## K2Sn(AsO4)2 (P-3)
HSE results
theoretical band gap: 5.0 eV

## Li13Si4 (Pbam, #55)
r²SCAN results
theoretical band gap: 0.0 eV

## C8H5CuN2O2 (P2_1/c, #14)
HSE results
theoretical band gap: 1.9 eV

## TlGdP2S6 (P21)
HSE results
theoretical band gap: 2.6 eV

## 1T-SnSeS
HSE results
theoretical band gap: 1.6 eV
observed: SnSeS (alloy, P-3m1): band gap = 1.59 eV (nanostructure, diffuse reflectance)

## SbTeI (C2/m)
GW (G₀W₀@r2SCAN) results
theoretical band gap: 1.4 eV
observed: SbTeI (phase not stated): optical gap = 1.28 eV (in the basal plane, light polarised E perpendicular to c)

## Ni3B (I-4, #82)
r²SCAN results
theoretical band gap: 0.0 eV
observed: Ni3B (Pnma): band gap = 0 eV (a metal, no gap)

## LiLa2AsO6 (C2/m, #12)
HSE results
theoretical band gap: 5.4 eV

## TlSm2F7 (Cmmm, #65)
HSE results
remark: 4f levels left out
theoretical band gap: 6.7 eV

## Na2HfSnSe4 (P2/m, #10)
r2SCAN+rVV10 results
theoretical band gap: 0.0 eV

## HgSc(CO3)2 (P-1, #2)
HSE results
theoretical band gap: 3.7 eV

## YZrCo2Al (Imm2, #44)
r²SCAN results
theoretical band gap: 0.0 eV

## C6H7IN2S (P-1, #2)
HSE results
theoretical band gap: 2.2 eV

## CsRb2PuF6 (P2_1/c, #14)
r²SCAN results
theoretical band gap: 1.3 eV

## Cs4U2V2O13 (Pmmn, #59)
HSE results
theoretical band gap: 4.0 eV

## ordered Cd0.5Zn0.5Se0.5S0.5 (P3m1, #156)
HSE results
theoretical band gap: 2.2 eV
observed: Cd0.5Zn0.5Se0.5S0.5 (wurtzite, P63mc): band gap = 2.43 eV (film, 300 K, optical transmission)